Computed values

Within DFT (LDA), LaBi2RuO6 [R3] is found to have a net spin moment of 0.10 Bohr magnetons per atom.
SrYIr4C4 [F222] (under 6 GPa pressure) was studied in DFT-PBEsol, where its density of electronic states g(E) within roughly 0.2 eV on either side of the Fermi level equals 0.401 states/eV per atom.
orthorhombic PdSi ((001) biaxial strain, ε = -0.75%) was studied in DFT-PBE, where its density of electronic states g(E) within roughly 0.2 eV on either side of the Fermi level equals 0.265 states/eV per atom, its strain energy equals 1.151 meV per atom and its mean in-plane normal stress in the tension-positive convention equals -1.623 GPa.
SrNi2GaSi [I4mm] was studied in RPBE, where its density of electronic states g(E) within roughly 0.2 eV on either side of the Fermi level equals 0.616 states/eV per atom.
In experiments on unstrained LaAlO3 (Pm-3m), the volume is 11.08 Å³/atom (diffraction). Within DFT (LDA), cubic LaAlO3 ((001) biaxial strain, ε = +1.6%) is found to have a mean atomic volume of 10.7 A^3/atom.
Cs5Cl4I [P4/mmm] was studied in GW (G0W0@PBE), where its computed E_g^dir equals 6.321 eV.
Within rev-vdW-DF2, HfZrNbN3 [Imm2] is found to have a density of electronic states g(E) within roughly 0.2 eV on either side of the Fermi level of 0.306 states/eV per atom.
Within DFT-PBE, Ni2InSb [Pmma] (uniaxial strain ∥ [001]: -2%) is found to have a density of electronic states g(E) within roughly 0.2 eV on either side of the Fermi level of 0.481 states/eV per atom, a strain energy of 2.199 meV per atom and a longitudinal stress in uniaxial tension (+) or compression (−) of -1.999 GPa.
In5PAs4 [I-4] was studied in PBE+D3(BJ), where its mean atomic volume equals 27.9 A^3/atom.
Within DFT-PBE, PdPt3Ge2Si2 [Pm] (+2.4% biaxial strain in the (001) plane, other dimensions held) is found to have an average nearest-neighbor distance of 2.493 angstrom, a smallest first-neighbour distance of silicon of 2.444 angstrom and a maximum distance from Si to its first-shell neighbors of 3.061 angstrom.
Within DFT (LDA), CoBi [P63/mmc] is found to have a density of electronic states g(E) within roughly 0.2 eV on either side of the Fermi level of 0.769 states/eV per atom and a Fermi velocity averaged over the Fermi surface of 4.608 10⁵ m/s.
Pb2ZrTiO6 [Amm2] was studied in DFT-PBE, where its mean atomic volume equals 14.4 A^3/atom.
Within WC, Ta5MoN6 [P-6m2] is found to have a computed energy gap of 0.00 eV.
Within PET-MAD-S 1.6+D3(BJ) (machine-learned potential), HfSeS [P-3m1] ((0001) biaxial strain, ε = -1.5%) is found to have a mean atomic volume of 23.1 A^3/atom.
In the lab, Rb2PtBr6 (Fm-3m) shows a = 10.41 Å (K2PtCl6 type, cubic, X-ray powder diffraction). Within DFT-PBE, vacancy-ordered double perovskite Rb2PtBr6 is found to have a ρ of 4.520 g/cm3, an average nearest-neighbor distance of 2.794 angstrom, a lattice parameter a of 10.75 angstrom and an average Rb-site bond length (12 nearest neighbors) of 3.805 angstrom.
Within DFT-PBEsol, W3Ge2Si4 [I4/mmm] ((001)-plane biaxial strain: +2.25%, cell clamped out of plane) is found to have a density of electronic states g(E) within roughly 0.2 eV on either side of the Fermi level of 0.143 states/eV per atom, a strain energy of 21.82 meV per atom and a mean in-plane normal stress in the tension-positive convention of 10.75 GPa.
Within DFT-PBE, CuBiF4 [R-3m] is found to have a CBM effective mass of 0.92 m_e.
InGaSb2 [P3m1] was studied in DFT-PBE, where its E_form equals -0.11 eV/atom.
Within PET-MAD-S 1.6 (machine-learned potential), Lu2Y [R-3m] is found to have a bulk modulus of 41 GPa.
Within HSE06@PBE, Cd5HgS3Se3 [Cm] ((001)-plane biaxial strain: +3%, cell clamped out of plane) is found to have a computed energy gap of 1.23 eV.
Within PET-MAD-S 1.6 (machine-learned potential), K6SiTe [Pmmm] is found to have a min. optical phonon freq. at Γ (imag. as negative) of -42.95 cm⁻¹.
As measured, unstrained BN (F-43m) has a static permittivity of 7.1 (300 K, infrared reflectivity). Within DFT-PBE, cubic BN (uniaxial strain ∥ [110]: -1.2%) is found to have a static k value of 6.9.
Within DFT-PBE, RbO3 [I4/mcm] (using the KO3 cell parameters) is found to have an average nearest-neighbor distance of 1.755 angstrom and an average Rb-site bond length (8 nearest neighbors) of 2.912 angstrom.
ilmenite-type LiTaO3 [R-3] was studied in revPBE, where its energy per atom referenced to the C2/c structure equals 1.46 meV per atom.